HSE06 run on NaAuC2 (P4/mmm) finished: theoretical energy gap = 2.08 eV
MACE-MPA-0 (machine-learned potential) run on CuIrMo₆ (Pm-3, No. 200) finished: bulk elastic modulus = 281 GPa
r2SCAN run on Al₂RhNi (P3m1, No. 156) finished: near-Fermi-level density of states (DOS, window half-width ≈ 0.2 eV) = 0.577 states/eV per atom, mean Fermi velocity ⟨vF⟩ = 4.176 10⁵ m/s, orientationally averaged unscreened plasma frequency = 5.093 eV, basal-plane Drude plasma energy ħω_p = 5.737 eV, free-carrier plasma energy in the c direction = 3.465 eV, ⟨ρλ⟩ (orientational average) = 9.720 10⁻¹⁶ Ω m²
HSE06 run on Pd₈TeS (P-4, No. 81), under biaxial strain of -2.4% in the (001) plane finished: theoretical energy gap = 0.00 eV
PBEsol run on SiC (P4₂/mnm, No. 136), under biaxial strain of -0.8% in the (001) plane finished: theoretical direct band gap = 2.530 eV; vs measured: unstrained SiC (3C, F-43m): smallest direct gap = 6.0 eV (298 K)
PBEsol run on CdPb₆STe₆ (R3m, No. 160), under biaxial strain of -0.75% in the (0001) plane (remark: without LO-TO splitting) finished: maximum zone-center phonon frequency (no LO-TO splitting) = 188 cm⁻¹
SG4 run on V₂TaZrGe₂ (P4mm, No. 99) finished: average volume per atom = 15.7 A^3/atom
HSE06 run on ZnCd₅Se₄Te₂ (Cm, No. 8) finished: average volume per atom = 30.0 A^3/atom
r2SCAN run on delafossite ScCuO2 (R-3m) finished: theoretical direct band gap = 2.513 eV; vs measured: optical gap = 3.88 eV (3-layer polytype, powder, UV-vis absorption spectra)
r2SCAN run on VZrN₂ (Pmma, No. 51) finished: theoretical energy gap = 0.00 eV
PBEsol run on Zn₂HfSb (I-4m2, No. 119) finished: near-Fermi-level density of states (DOS, window half-width ≈ 0.2 eV) = 0.342 states/eV per atom, mean Fermi velocity ⟨vF⟩ = 5.736 10⁵ m/s, Hill shear modulus = 64.03 GPa, Hill-averaged Young's modulus = 160.1 GPa, stiffness matrix element C11 = 159.7 GPa, stiffness matrix element C12 = 97.95 GPa
r2SCAN run on InGaNBi (P3m1, No. 156) finished: enthalpy of formation = 0.14 eV/atom
r2SCAN run on scheelite-type MoBaO₄ finished: average volume per atom = 16.7 A^3/atom; vs measured: volume = 16.67 Å³/atom (298 K, diffraction)
r2SCAN run on CaSiPAs (I2₁2₁2₁, No. 24) (remark: doubtful) finished: me* = 0.49 m₀
PET-MAD-S 1.6 (machine-learned potential) run on Cu₂ZrYGe₂ (P-6m2, No. 187) finished: lowest zone-centre optic mode frequency (negative when imaginary) = 82.71 cm⁻¹
GFN1-xTB (tight binding) run on TiGe₃C₄ (P3m1, No. 156) finished: lowest zone-centre optic mode frequency (negative when imaginary) = 86.77 cm⁻¹
PET-OMat-S (machine-learned potential) run on AgBaBr₃ (C2/m, No. 12) finished: enthalpy of formation = -1.58 eV/atom
PBEsol run on Cu₂Ru (I4/mmm, No. 139) finished: electron-phonon resistivity at 300 K = 15.8 micro-ohm cm
SevenNet-0 (machine-learned potential) run on ZrLuSbO₆ (P312, No. 149) (remark: without LO-TO splitting) finished: maximum zone-center phonon frequency (no LO-TO splitting) = 623 cm⁻¹
r2SCAN run on Si₂Ge₃ (C2/m, No. 12) finished: theoretical energy gap = 0.75 eV; vs measured: Si0.4Ge0.6 (alloy, amorphous): optical gap = 1.53 eV (film, hydrogenated (about 10 at.% H), E04 gap (absorption 10^4 cm-1), photothermal deflection spectroscopy)
r2SCAN run on ZrSrSO₆ (P312, No. 149), [11-20], [0001] shear strain component = +1.2% finished: static k value = 17.2
PET-MAD-S 1.6 (machine-learned potential) run on InPtCu₂ (I4/mmm, No. 139) finished: average volume per atom = 14.6 A^3/atom
r2SCAN run on CaSr4 (R-3m), on the lattice of BaSr4 finished: near-Fermi-level density of states (DOS, window half-width ≈ 0.2 eV) = 1.597 states/eV per atom, orientationally averaged unscreened plasma frequency = 2.838 eV, basal-plane Drude plasma energy ħω_p = 2.851 eV, free-carrier plasma energy in the c direction = 2.811 eV, ⟨ρλ⟩ (orientational average) = 18.21 10⁻¹⁶ Ω m², product of resistivity and electron mean free path in the ab plane = 18.44 10⁻¹⁶ Ω m²
HSE06 run on Co₃Sr₂Ge (R-3m, No. 166) (remark: doubtful: the cell isn't fully relaxed) finished: theoretical energy gap = 0.00 eV